Computed values

Q: What does PBE give for TiCo6Ge6 (space group P6/mmm)?
A: The crystallographic density Dx is 8.232 g/cm³, the mean nearest-neighbor separation is 2.444 Å, the cell parameter a is 5.033 Å, the unit-cell edge length c is 7.700 Å and the ⟨d⟩ from the Ti site to its 20 NNs is 3.026 Å.

Q: What does PBE give for tetragonal Ge2O6SnTi (space group #123)?
A: The crystallographic density Dx is 5.434 g/cm³, the mean nearest-neighbor separation is 2.123 Å, the cell parameter a is 5.597 Å, the unit-cell edge length c is 3.979 Å and the ⟨d⟩ from the Ge site to its 12 NNs is 2.804 Å.

Q: What does PBE+D3(BJ) give for monoclinic PtTe4V (space group #10)?
A: The crystallographic density Dx is 8.477 g/cm³, the mean nearest-neighbor separation is 2.694 Å, the cell parameter a is 5.637 Å, the lattice parameter b is 3.839 Å, the unit-cell edge length c is 6.848 Å and the β (conventional cell) is 90.74 degrees.

Q: What does PBEsol give for rhombohedral RuSi (space group #166)?
A: The crystallographic density Dx is 8.307 g/cm³, the mean nearest-neighbor separation is 2.487 Å, the cell parameter a is 2.812 Å, the unit-cell edge length c is 11.31 Å and the ⟨d⟩ from the Si site to its 12 NNs is 2.650 Å.
In experiments on RuSi (cubic), the density is 8.246 g/cm³.

Task: estimate the PBEsol result for Li2YTe2F (space group Cmmm).
Answer: crystallographic density Dx 3.993 g/cm³, mean nearest-neighbor separation 2.600 Å, cell parameter a 7.918 Å, lattice parameter b 9.167 Å, unit-cell edge length c 4.319 Å and ⟨d⟩ from the Li site to its 6 NNs 2.992 Å

Task: estimate the PBE result for hexagonal AgAuIn2Pd2 (space group #187).
Answer: crystallographic density Dx 11.33 g/cm³, mean nearest-neighbor separation 2.755 Å, cell parameter a 4.665 Å, unit-cell edge length c 5.810 Å and ⟨d⟩ from the Pd site to its 14 NNs 3.038 Å

Task: estimate the PBE result for Ba3Ti2PbO9 (space group Amm2).
Answer: crystallographic density Dx 6.720 g/cm³, mean nearest-neighbor separation 2.137 Å, cell parameter a 4.136 Å, lattice parameter b 17.53 Å, unit-cell edge length c 5.856 Å and ⟨d⟩ from the Pb site to its 6 NNs 2.159 Å

Q: What does PBE give for tetragonal HfO6Pb2Zr (space group #99)?
A: The crystallographic density Dx is 8.792 g/cm³, the mean nearest-neighbor separation is 2.153 Å, the cell parameter a is 4.155 Å and the unit-cell edge length c is 8.534 Å.

Task: estimate the PBE result for Sb2Ga3P5 (space group I-4m2).
Answer: crystallographic density Dx 4.218 g/cm³, mean nearest-neighbor separation 2.476 Å, cell parameter a 3.893 Å, unit-cell edge length c 31.56 Å and ⟨d⟩ from the Sb site to its 4 NNs 2.708 Å

Q: What does PBE give for hexagonal potassium bismuthide (space group #194)?
A: The crystallographic density Dx is 2.921 g/cm³, the mean nearest-neighbor separation is 3.626 Å, the cell parameter a is 6.224 Å, the unit-cell edge length c is 11.06 Å and the ⟨d⟩ from the Bi site to its 11 NNs is 3.855 Å.
Measurements on it find a density of 2.98 g/cm³ (hexagonal, calculated density) and a = 6.191 Å (Na3As type, low-temperature phase, below 673 K).

Q: What does PBE give for tetragonal BaBiMnP (space group #139)?
A: The crystallographic density Dx is 6.511 g/cm³, the mean nearest-neighbor separation is 2.890 Å, the cell parameter a is 4.361 Å, the unit-cell edge length c is 23.18 Å and the ⟨d⟩ from the P site to its 4 NNs is 2.481 Å.

Q: What does r²SCAN give for trigonal K3NaO8Se2?
A: The crystallographic density Dx is 3.204 g/cm³, the mean nearest-neighbor separation is 1.914 Å, the cell parameter a is 5.840 Å, the unit-cell edge length c is 7.479 Å and the ⟨d⟩ from the Se site to its 4 NNs is 1.647 Å.
In experiments on it, a = 5.906, c = 7.552 Å (diffraction).